First-principles data

Formula, Symmetry, System, Theory, Bulk modulus [GPa], experiment
LiIrB, "Fddd, No. 70", -, DFT (r2SCAN), 173, -
SrBi2, "P21/m, No. 11", -, r2SCAN+rVV10, 34, -
ScHf2Sn, "Cmcm, No. 63", -, r2SCAN+rVV10, 91, -
CdZr(AsO4)2, "I-4m2, No. 119", -, r2SCAN+rVV10, 165, -
CoAl2, "Fd-3m, No. 227", -, DFT (r2SCAN), 144, -
BaSm2Se4, "Pnma, No. 62", -, r2SCAN+rVV10, 50, -
MgZn2Se3, "Imm2, No. 44", -, r2SCAN+rVV10, 61, -
MgPtF6, "R-3, No. 148", -, DFT (r2SCAN), 37, -
CeMn4Al8, I4/mmm, -, DFT (r2SCAN), 87, -
TiBi, "P4/nmm, No. 129", -, r2SCAN+rVV10, 43, -
CoIr3, Pm-3m, -, DFT (r2SCAN), 318, -
Si2Te, "Pmmn, No. 59", -, r2SCAN+rVV10, 37, -
Ba2HgI6, "P21/c, No. 14", -, r2SCAN+rVV10, 21, -
CuGeAsS, "Pca21, No. 29", -, DFT (r2SCAN), 75, -
Tb4As3Se, "I4/mmm, No. 139", -, r2SCAN+rVV10, 88, -
K2InBi2, "C2/m, No. 12", -, r2SCAN+rVV10, 20, -
NbIn31Sn16S16, "P2, No. 3", -, r2SCAN+rVV10, 45, -
CaLaMgNbO6, Pc, no spin, DFT (r2SCAN), 152, -
weberite-type Ba2U2O7, -, -, DFT (r2SCAN), 112, -
ZrAuGa2, "P4/mmm, No. 123", -, DFT-PBEsol, 130, -
LaCuSn, "P63/mmc, No. 194", -, DFT (LDA), 80, -
antimony telluride, "C2/m, No. 12", -, r2SCAN+rVV10, 22, "Sb2Te3 (R-3m): bulk modulus = 30.2 GPa (powder, high-pressure X-ray diffraction)"
Ca2Ir, "Fm-3m, No. 225", -, DFT (r2SCAN), 51, -
Ag2HgGeSe2S2, Pc, -, DFT (r2SCAN), 49, -
Sc4Mg3Fe, "P4/mmm, No. 123", -, DFT (r2SCAN), 53, -
Hf3Ni4As4, Pm, -, DFT (r2SCAN), 150, -
Zr6Rh7Al16, "Fm-3m, No. 225", -, DFT (r2SCAN), 153, -
MgSn3, Pm-3m, -, r2SCAN+rVV10, 53, -
La3MnGaSe7, "P63, No. 173", -, r2SCAN+rVV10, 54, -
Cu2Cd Laves phase, P63/mmc, -, DFT (r2SCAN), 118, -
Ra2BiFeS5, "Pnma, No. 62", -, r2SCAN+rVV10, 33, -
BaBAsO5, "P3121, No. 152", -, DFT (r2SCAN), 83, -